## MgZrNi10 (Pmmm)
DFT-r2SCAN results
calculated band gap: 0.00 eV

## BaLa3 (#166)
DFT-r2SCAN results
calculated band gap: 0.00 eV

## CrF6K (#148)
DFT-HSE06 results
calculated band gap: 2.82 eV

## C15H12N2O (P-1)
DFT-HSE06 results
calculated band gap: 3.49 eV

## Rb2ZnCl4 (Pnma)
r2SCAN+rVV10 results
calculated band gap: 5.15 eV

## Pd3Sc2Zr (#65)
DFT-r2SCAN results
calculated band gap: 0.00 eV

## Ga2I8Na (#12)
r2SCAN+rVV10 results
calculated band gap: 0.00 eV

## GaLa2O6Sc (#14)
DFT-r2SCAN results
calculated band gap: 4.85 eV

## TaMoO4 (Cmmm)
DFT-HSE06 results
calculated band gap: 1.39 eV

## cubic SrSnO3 (Pm-3m)
DFT-HSE06 results
calculated band gap: 3.15 eV
measured: SrSnO3 (Pnma): optical gap = 3.88 eV (298 K, direct allowed, undoped sample, UV-visible absorption)

## HMgN (#175)
DFT-HSE06 results
calculated band gap: 3.51 eV

## Zn5Se4S (P3m1)
DFT-HSE06 results
calculated band gap: 2.47 eV
measured: ZnS0.2Se0.8 (P63mc): band gap = 2.84 eV (nanostructure, UV-vis absorption edge)